| Formula | Symmetry | Case | Theory | Remark | Result | measured |
|---|---|---|---|---|---|---|
| alpha-CsCl | Pm-3m | +1% biaxial strain in the (111) plane | PW91 | - | theoretical smallest direct gap 5.016 eV | unstrained CsCl (Pm-3m): band gap 8.3 eV |
| Ge2 O6 Ta1 Ti1 | Fm-3m | at 16 GPa | optB86b-vdW | - | theoretical band gap 0.00 eV | - |
| Hf2ZrMoN4 | Pmm2 | - | MACE-MPA-0 (machine-learned potential) | - | lowest optical phonon at the zone centre (negative if imaginary) -64.36 cm⁻¹ | - |
| Al4 As1 In2 P1 Sb4 | P3m1 | on the lattice of Ga2Al4AsPSb4 | DFT-PBE | - | theoretical band gap 0.00 eV | - |
| Al3 Ga2 N1 P4 | Cm | -1% biaxial strain in the (100) plane | revPBE+D3 | - | theoretical band gap 1.11 eV | - |
| rock-salt lanthanum monoselenide | - | - | DFT-PBEsol | - | bulk modulus 78 GPa | bulk modulus 74 GPa (powder, synchrotron X-ray diffraction in a diamond anvil cell) |
| α-BaSnP2O8 | - | +2.4% uniaxial strain along [001] | DFT (LDA) | doubtful | hole mass (harmonic mean over directions) 2.286 m_e | - |
| gallium(III) antimonide | - | - | PW91 | without LO-TO splitting | highest zone-center phonon frequency 212 cm⁻¹ | highest zone-centre phonon 226 cm⁻¹ (by Raman scattering, on a bulk sample) |